* trirutile Cr2TeO6: MACE-MPA-0 (machine-learned potential) (remark: not the ground state) mean atomic volume 10.8 Å³/atom; vs observed: volume = 10.35 Å³/atom (diffraction)